When tetragonal Ba2MnPtN (space group P4/mmm) (pressurized to 4 GPa) is calculated with r²SCAN+rVV10, the theoretical band gap is 0.00 eV.
We ran r²SCANh on cubic NaAu3HfTe4 (space group P-43m) (+2.4% biaxial strain parallel to (001)) and found that its theoretical band gap is 1.18 eV.
We ran hybrid DFT (HSE06) on tetragonal AuInS2 (space group P42/m) (-0.5% biaxial strain parallel to (001)) and found that its theoretical band gap is 3.75 eV.
We ran hybrid DFT (HSE06) on W3Mo3Pt2 (space group P-4m2) (+2.4% biaxial strain in the (001) plane) and found that its theoretical band gap is 0.00 eV.
We ran DFT-PBEsol on A15 Mo3Al (space group Pm-3n) (+2% [111] uniaxial strain, lateral dimensions fixed) and found that its theoretical band gap is 0.00 eV. When unstrained Mo3Al (A15, Pm-3n) is measured, the band gap is 0 eV (a metal, no gap).
We ran HSEsol on Lu2BiO2 (space group I4/mmm) and found that its theoretical band gap is 0.00 eV. When it is measured, the band gap is 0 eV (ThCr2Si2 type, a metal, no gap).
We ran DD-PBE0 on CsRbSn2O3 (space group R-3m) and found that its theoretical band gap is 2.22 eV.
We ran hybrid DFT (HSE06) on orthorhombic ZrCoSi (space group Pnma) (-3% biaxial strain parallel to (100)) and found that its theoretical band gap is 0.00 eV.
We ran hybrid DFT (HSE06) on trigonal KZnCoH6 (space group P312) and found that its theoretical band gap is 3.06 eV.
We ran DFT-PBEsol on cubic CuRh2Se4 (space group Fd-3m) (-2.25% biaxial strain parallel to (100)) and found that its theoretical band gap is 0.00 eV. When unstrained CuRh2Se4 (spinel, Fd-3m) is measured, the band gap is 0 eV (a metal, no gap).
When monoclinic NiNb2S4Se2 (space group C2/m) (+1.2% [001]/[010] shear strain) is calculated with rVV10, the theoretical band gap is 0.00 eV.
We ran PBEsol+DMFT on rhombohedral HfZrNbSe6 (space group R3) and found that its theoretical band gap is 0.00 eV.
We ran DFT (LDA) on PbSnO3 (space group I4/mcm) and found that its theoretical band gap is 1.66 eV. When PbSnO3 (Fd-3m) is measured, the band gap is 2.8 eV (powder, UV-vis diffuse reflectance).
When Mg7Sn (space group Fm-3m) is calculated with HSEsol, the theoretical band gap is 0.00 eV.
We ran DFT (r2SCAN) on cubic InCl (space group Fm-3m) and found that its theoretical band gap is 1.60 eV.
When SrAgAs (space group Immm) is calculated with hybrid DFT (HSE06), the theoretical band gap is 0.23 eV.
We ran DD-RSH-CAM on C6H6Cl6FeO9Ru2 (space group P-1) (at 1 GPa) and found that its theoretical band gap is 5.77 eV.
When FeCo3 (space group P4/mmm) is calculated with DFT (LDA) (remark: not the ground state; doubtful), the theoretical band gap is 0.00 eV.
We ran DFT (LDA) on orthorhombic C7BrF4N (space group Pna21) (pressurized to 3 GPa) and found that its theoretical band gap is 2.70 eV.
When CuMn3Ag2 (space group Pm) is calculated with hybrid DFT (HSE06), the theoretical band gap is 0.00 eV.
When Mg3ZnO4 (space group Pmmm) (+2% biaxial strain in the (100) plane) is calculated with AM05, the theoretical band gap is 2.71 eV.
We ran DFT-PBEsol on orthorhombic InAlSbAs (space group Pmm2) (in the InGaSbAs lattice) and found that its theoretical band gap is 0.30 eV.
We ran GW (G0W0@PBE) on a sheet of SnInBiTe4 (+2% uniaxial strain along a shortest lattice vector) and found that its theoretical band gap is 0.53 eV.
We ran GW (G0W0@r²SCAN) on C22H24S2 (space group P-1) (at 3 GPa) and found that its theoretical band gap is 4.04 eV.
We ran DD-RSH-CAM on cubic Ca2ScTaO6 (space group Fm-3m) (in the Ca2ScBiO6 lattice) and found that its theoretical band gap is 5.77 eV.
We ran DFT-PBEsol on tetragonal Ti3MoC4 (space group I4/mmm) and found that its theoretical band gap is 0.00 eV.
When cubic Zn6NSbBi2 (space group Fm-3m) is calculated with hybrid DFT (HSE06), the theoretical band gap is 0.00 eV.
When tetragonal YAu2GaAl (space group P4/nmm) (+1.6% biaxial strain parallel to (001)) is calculated with OFR2, the theoretical band gap is 0.00 eV.
We ran BEEF-vdW on TaRu2CrN4 (space group R3m) and found that its theoretical band gap is 0.00 eV.
We ran r²SCAN0 on trigonal RaSr2Cd6As6 (space group P-31m) and found that its theoretical band gap is 1.59 eV.
We ran hybrid DFT (HSE06) on tetragonal W2B (space group I4/mcm) (pressurized to 6 GPa) and found that its theoretical band gap is 0.00 eV. Experimentally, W2B (I4/mcm) at ambient pressure has a band gap of 0 eV (a metal, no gap).
When tetragonal Hf3Ge2 (space group P4/mbm) (pressurized to 10 GPa) is calculated with MS-PBEl, the theoretical band gap is 0.00 eV. In experiments on Hf3Ge2 (P4/mbm) at ambient pressure, the band gap is 0 eV (metallic, no gap).